DFT results

Calculations on zinc diphosphide (ZnP2) [Pna2_1] with BEEF-vdW (remark: doubtful) yield a hole conductivity effective mass (directional harmonic mean) of 0.605 mₑ. In the lab, ZnP2 (P21/c) shows a hole mass of 4.27 m_e (along a, exciton reflectivity and transmission spectra). With DFT-PBEsol, we obtain for AgBrF4Na4 [Cm] (remark: doubtful: the cell and its end members may not have kept one structure) a mixing energy relative to Ag5F4Br and Na5F4Br in the I4/m structure of 0.025 meV atom⁻¹. With DFT (LDA), we obtain for germanium disulfide (GeS2) [P6_3/mmc] (remark: doubtful: it includes the strain energy of another functional's geometry) a relative energy E_rel (reference: I-42d structure) of 291.9 meV atom⁻¹. Calculations on As2Mn3O2Sr2 [I-4m2] with SOGGA yield a mean atomic volume of 16.1 A^3/atom. With DFT-HSE06, we obtain for intermetallic ZrTiPt [P4/nmm] a D(E) averaged from about 0.2 eV below to about 0.2 eV above E_F of 0.427 states/eV per atom. With rVV10, we obtain for sodium metaborate (NaBO2) [C2/c] (remark: doubtful) a hole conductivity effective mass (directional harmonic mean) of 4.332 mₑ. With GW (G₀W₀@HSE06), we obtain for lithium iridium sulfide (LiIrS2) [P-3m1] a calculated band gap of 2.29 eV. Calculations on ruthenium cobalt nickel silicide (RuCo2NiSi8) [P4/mmm] with DFT-PBEsol yield a C44 of 68.24 GPa, an isotropic Poisson ratio (VRH) of 0.394, a polycrystalline P-wave velocity of 6.773 km/s, a transverse sound velocity v_t of the polycrystalline aggregate of 2.833 km/s and a Debye temperature (elastic) of 404.0 K. With DFT-r2SCAN, we obtain for barium yttrium lutetium oxide (Ba4Y3LuO10) [Cm] (remark: doubtful) a hole conductivity effective mass (directional harmonic mean) of 0.921 mₑ. Calculations on magnesium cyanamide (MgCN2) [P6_3/mmc] (shear strain of +0.75% between the [1-100] and [11-20] directions) with DFT-PBEsol yield a wavenumber of the lowest-lying optical phonon at the Brillouin zone centre (negative if imaginary) of 30.23 cm⁻¹, an isotropic average of the lattice thermal conductivity tensor at room temperature of 18.99 W/m·K, a lattice thermal conductivity κ_⊥ (normal to c) at room temperature of 19.64 W/m·K and an isotopically pure lattice thermal conductivity κ_pure at room temperature, averaged over x, y and z of 19.47 W/m·K. With DFT-HSE06, we obtain for AsCs4Na2P [P-6m2] a calculated band gap of 0.92 eV. Calculations on Be2S3TeZn2 [Cm] with DFT-r2SCAN yield a ρ of 4.110 g cm⁻³, a nearest-neighbor distance averaged over all atoms of 2.208 angstrom, a unit cell dimension a of 12.32 angstrom, a unit cell dimension b of 3.773 angstrom, a lattice constant c of 6.562 angstrom and a β angle of the conventional unit cell of 99.25 deg. Calculations on intermetallic MgScSn2 [P4/mmm] with MACE-MPA-0 (machine-learned potential) yield a C44 of 17.16 GPa and an isotropic Poisson ratio (VRH) of 0.352. Calculations on STe2 [Fmmm] with rVV10 yield a bulk modulus of 47 GPa. Calculations on strontium telluride (SrTe) [P6_3/mmc] (-2.4% [11-20] uniaxial strain) with DFT-PBEsol yield a calculated smallest direct gap of 1.752 eV. In experiments on unstrained SrTe (Fm-3m), the smallest direct gap is 3.6 eV (optical spectroscopy). Calculations on intermetallic SrTiPt2Ga [I-4m2] (-1.5% isotropic strain within the (001) plane) with DFT-r2SCAN yield a wavenumber of the lowest-lying optical phonon at the Brillouin zone centre (negative if imaginary) of 94.68 cm⁻¹. With DFT-r2SCAN, we obtain for MgZr3N [Pmmm] (-2.4% biaxial strain in the (100) plane) a longest Zr–neighbour distance in the first coordination sphere of 2.257 angstrom and a perpendicular strain ε_⊥ along the (100) normal of 1.172 %. With DFT-PBEsol, we obtain for zinc-blende GaAs [F-43m] a mean atomic volume of 22.7 A^3/atom. In experiments on it, the volume is 22.59 Å³/atom (diffraction). With mBJ, we obtain for zirconium tin nitride (ZrSn2N4) [R3m] a calculated smallest direct gap of 1.936 eV. With SevenNet-l3i5 (machine-learned potential), we obtain for AgLaOSe [P4/nmm] a heat of formation of -2.02 eV per atom. With mTASK, we obtain for BMg2N3Zn [P6_3/mmc] a hole conductivity effective mass (directional harmonic mean) of 0.460 mₑ. Calculations on RbK4AuSb2 [R-3m] with PBEsol+D4+SOC yield a hole conductivity effective mass (directional harmonic mean) of 0.625 mₑ, a G_Hill of 6.24 GPa, an isotropic Young's modulus in the Voigt–Reuss–Hill (VRH) scheme of 16.84 GPa, a C11 of 35.14 GPa and a C12 of 14.14 GPa. Calculations on FH3Sr2 [Pn-3m] with EV93 yield an orientationally averaged electronic relative permittivity ε_r,∞ of 2.963, a mean long-wavelength refractive index of 1.721 and an optical anisotropy Δn (n_e − n_o) of 0.000. Calculations on γ-silicon nitride [Fd-3m] with DFT-r2SCAN yield a calculated band gap of 4.02 eV. Measurements on it find a band gap of 4.8 eV (c (cubic)).